Computed values

PBE0@PBE gives MgAs2O6 [Cmmm] a calculated smallest direct gap of 2.681 eV. r²SCAN predicts that intermetallic Mn6AgNi [P4/mmm] (remark: doubtful) has a near-Fermi-level density of states (DOS, window half-width ≈ 0.2 eV) of 0.631 states/eV per atom, a spin polarization around the Fermi energy of -16.39 % and a largest local spin magnetic moment μ_spin of 3.368 Bohr magnetons. PET-OMat-S (machine-learned potential) predicts that CuPt-ordered InGaSb2 [R3m] ((0001) in-plane biaxial strain of -2%) (remark: without LO-TO splitting) has a highest Γ-point phonon frequency of 198 cm-1. GGA-PBE predicts that calcium cobalt boride (Ca4Co13B4) [Cmmm] has a ΔH_f of 0.1 eV per atom. PET-OMat-S (machine-learned potential) predicts that YSb [Fm-3m] (on the lattice of YAs) has a Voigt–Reuss–Hill shear modulus of 42.16 GPa, a Hill Young's modulus E_H of 113.2 GPa, a c11 of 293.4 GPa, a c12 of 32.90 GPa and a c44 of 15.00 GPa. B3LYP gives GeTiO4 [F-43m] a calculated E_gap of 6.2 eV. GGA-PBEsol predicts that scandium indium nitride (ScInN2) [R-3m] (P = 12 GPa) has an atomic volume of 11 Å3/atom. GGA-PBEsol gives ErGa3 [Pm-3m] (at 10 GPa) a net spin moment of 0.6 μB per atom. DFT-LDA predicts that Cu6SbAsS8 [Pm] ((100) biaxial strain, ε_∥ = +2.4%, ε_⊥ = 0) has a near-Fermi-level density of states (DOS, window half-width ≈ 0.4 eV) of 0.413 states/eV per atom. GGA-PBEsol predicts that calcium ruthenium lead oxide (Ca2RuPbO6) [P4/mmm] has a net spin moment of 0.2 μB per atom. HSE06@PBE gives gallium aluminum nitride (GaAlN2) [P3m1] ((0001) in-plane biaxial strain of +1.5%) a calculated E_gap of 4.0 eV. GW (G0W0@PBE) gives InAl2PAs2 [Imm2] (+2.4% biaxial strain in the (010) plane) a calculated E_gap of 1.7 eV. PET-OMat-S+D3(BJ) (machine-learned potential) gives W4S3Se5 [P3m1] ((0001) in-plane biaxial strain of -2%) an atomic volume of 18 Å3/atom. GGA-PBE predicts that scandium indium nitride (Sc3InN4) [P-43m] ((111) in-plane biaxial strain of -0.5%) has an energy relative to the unstrained structure of 0.631 meV/atom and an average of the two in-plane principal stresses (tension taken as positive) of -1.220 GPa. When Cu2O (Pn-3m) is measured, the band gap is 2.17 eV (cuprite). HSE predicts that cuprite red copper oxide has a calculated smallest direct gap of 1.958 eV. r²SCAN predicts that iron thallium telluride (Fe3TlTe3) [P6_3/m] (uniaxial strain ∥ [0001]: +2.4%) has a near-Fermi-level density of states (DOS, window half-width ≈ 0.4 eV) of 0.690 states/eV per atom, a spin polarization around the Fermi energy of -1.76 % and a largest local spin magnetic moment μ_spin of 2.563 Bohr magnetons. PET-MAD-S 1.6 (machine-learned potential) predicts that Ga3AlN2P2 [Cmm2] has an atomic volume of 15 Å3/atom. r²SCAN predicts that defect chalcopyrite mercury selenogallate ((001) biaxial strain, ε_∥ = +2%, ε_⊥ = 0) has a mean nearest-neighbour (NN) spacing of 2.475 Å, a shortest Ga nearest-neighbour distance of 2.436 Å and a distance from Ga to its farthest first-shell neighbor of 2.439 Å. GGA-PBE predicts that cobalt palladium lead germanide (Co5Pd3Pb2Ge2) [Pmm2] (P = 4.5 GPa) has a near-Fermi-level density of states (DOS, window half-width ≈ 0.4 eV) of 0.965 states/eV per atom, a spin polarization around the Fermi energy of -26.11 % and a largest local spin magnetic moment μ_spin of 1.176 Bohr magnetons. GGA-PBE predicts that NaH6TeO6F [R3] (-2.4% uniaxial strain along [0001], other dimensions held) has a calculated E_gap of 3.7 eV. GGA-PBE gives Ge5SiN8 [R-3m] ((11-20) in-plane biaxial strain of +1.5%) an energy relative to the unstrained structure of 7.004 meV/atom and an average of the two in-plane principal stresses (tension taken as positive) of 7.907 GPa. LAK gives CaZn2O3 [P3m1] a calculated E_gap of 1.4 eV. GGA-PBEsol predicts that lithium gadolinium selenide (LiGdSe2) [R-3m] has a calculated E_gap of 1.0 eV. GGA-PBEsol gives zirconium titanium silicide (ZrTiSi2) [Pmmn] a ΔH_f of -0.6 eV per atom. rev-vdW-DF2 predicts that Pb3SnS4 [P4mm] has an atomic volume of 26 Å3/atom. r²SCAN predicts that manganese oxide (Mn6O) [P-31m] has a near-Fermi-level density of states (DOS, window half-width ≈ 0.2 eV) of 1.024 states/eV per atom. GW (G0W0@PBE) gives SiGe [P3m1] (P = 3 GPa) a calculated smallest direct gap of 1.139 eV. GGA-PBEsol gives scandium bismuth gallium oxide (ScBi2GaO6) [R-3] a density of 8.240 g/cm³, a mean nearest-neighbour (NN) spacing of 2.083 Å, a cell parameter a of 5.685 Å, a unit-cell edge length c of 13.58 Å and a mean bond length between the Ga site and its 6 nearest neighbours of 1.993 Å. GGA-PBEsol gives SrCdAsF [P4/nmm] an average electron effective mass of 0.16 m_0. GGA-PBEsol predicts that RbLiIBr [R3m] has a density of 3.830 g/cm³, a mean nearest-neighbour (NN) spacing of 3.054 Å, a cell parameter a of 4.419 Å, a unit-cell edge length c of 23.01 Å and a mean bond length between the I site and its 3 nearest neighbours of 2.985 Å. r²SCAN gives zirconium vanadium selenide (ZrVSe4) [Pc] ((001) in-plane biaxial strain of -3.6%) a near-Fermi-level density of states (DOS, window half-width ≈ 0.4 eV) of 0.280 states/eV per atom, a spin polarization around the Fermi energy of 56.12 % and a largest local spin magnetic moment μ_spin of 1.393 Bohr magnetons. GGA-PBEsol gives intermetallic Co7PtPd6 [P4/mmm] (P = 8 GPa) a cell parameter a of 2.605 Å, a unit-cell edge length c of 25.35 Å, a density of 12.03 g/cm³, a mean nearest-neighbour (NN) spacing of 2.581 Å, a shortest Co nearest-neighbour distance of 2.577 Å and a distance from Co to its farthest first-shell neighbor of 2.605 Å.